DFT results

* PdCuTe2I (Pnma): r2SCAN calculated E_gap 0.00 eV
* Hf4InGaC2 (R3m): r2SCAN calculated E_gap 0.00 eV
* Magnéli phase Ti5O9: r2SCANh calculated E_gap 0.93 eV
* AuS (P21/c): HSE06 calculated E_gap 1.36 eV
* VBa2N3 (Cmce): G0W0 with spin-orbit coupling calculated E_gap 2.57 eV
* Cs2Nd2SeO6TeI4 (P1): HSE06 (remark: 4f levels left out) calculated E_gap 4.06 eV
* WCs2O4 (Pnma): HSE06 calculated E_gap 6.40 eV
* MgAl2S4 (I-4): DD-r2SCANH calculated E_gap 5.32 eV [expt.: MgAl2S4 (Pnma): optical gap = 4.33 eV (at 13 K, by optical absorption, on a single crystal)]
* Ti2FeSbO8 (C2/m): r2SCAN+U calculated E_gap 2.27 eV
* Be4HgTe2Se2 (P3m1): HSE06 calculated E_gap 1.08 eV
* BeIn2S4 (Fd-3m): HSE06 calculated E_gap 2.27 eV
* NH4In4I5 (P-4): DD-RSH-CAM with spin-orbit coupling calculated E_gap 2.35 eV
* (C2H6)(CH4)(HCl)2(PCl2F) (P-1): HSE06 calculated E_gap 5.91 eV
* Zn5Cs2As4 (Cmcm): r2SCAN calculated E_gap 0.40 eV
* CdYLa6 (Fm-3m): r2SCAN calculated E_gap 0.00 eV
* Sb2O9S2 (P41212): HSE06 calculated E_gap 5.66 eV